formula  symmetry  system  method  theoretical energy band gap [eV]  experiment
defect chalcopyrite zinc indium selenide  -  -  AM05+U  1.07  band gap 1.74 eV (thiogallate, 300 K, indirect, optical)
PbF2  Fm-3m  -  HSE06  5.59  band gap 5.0 eV (cubic)
ordered In0.5Ga0.5Te  -  atomically thin sheet  PBE  1.21  -
zinc-blende SiGe  F-43m  -  LDA  0.45  Si0.5Ge0.5 (alloy, amorphous): optical gap 1.43 eV (film, hydrogenated a-Si,Ge:H, about 50 at.% Ge, magnetron sputtered, Tauc plot)
BaCuSnO4  I4mm  under an applied pressure of 10 GPa  PBEsol  0.00  -
MgMnSe2  P-4m2  -  r2SCANh  3.54  -
Ge2InGaTe5  P3m1  -  PBEsol  0.00  -
Sc2InN3  P-3m1  -  PBE  0.51  -
Mg4ZnCdO6  Pm  -  PBE0  4.86  -
ferroelectric lithium metaniobate  R3c  input structure in space group R3c  PBEsol  3.42  optical gap 3.81 eV (optical absorption)
ordered AlP0.75As0.25  Amm2  -3.6% biaxial strain parallel to (001), zero out-of-plane strain  PBE0@PBE  2.31  -
In6As5Sb  P3m1  -4.5% biaxial strain parallel to (11-20), zero out-of-plane strain  LDA  0.00  -
antiperovskite Ca3PbO  Pm-3m  -1% uniaxial strain along [110]  PBEsol0  0.34  -
Na2HgO2  I4/mmm  +2.4% shear deformation between [100] and [001]  HSE06@PBE  3.19  -
Zr2Al3C4  P63/mmc  +2% biaxial strain in the (11-20) plane, other dimensions held  PBE  0.00  -
PbLi2Sn  Fm-3m  +1.5% shear deformation between [110] and [001]  PBE  0.00  -
Pb6SnS7  R-3  -2% [11-20] uniaxial strain  HSE06  0.31  -
ordered GeS0.125Se0.5Te0.375  Pm  -  rev-vdW-DF2  0.44  -
anatase titanium(IV) oxide  I41/amd  -1.2% [001] uniaxial strain  GFN1-xTB (tight binding)  1.72  unstrained TiO2 (anatase, I41/amd): band gap 3.26 eV
Pb3S2Te  I4/mmm  -  HSE03  0.28  -
ordered CdTe0.75Se0.25  P-43m  +3.6% shear deformation between [001] and [110]  HSE06@PBE  1.22  -
CHfSiO6  P1  under biaxial strain of +1% in the (100) plane  HSE06@PBE  6.73  -
AlB5P6  Cm  under uniaxial strain of +1.6% in the [100] direction, other dimensions fixed  HSE06@PBE  1.81  -
Zn2InGaO5  P63/mmc  +3% biaxial strain in the (0001) plane, other dimensions held  PBEsol  1.05  unstrained Zn2InGaO5 (P63/mmc): band gap 3.23 eV (powder, optical gap)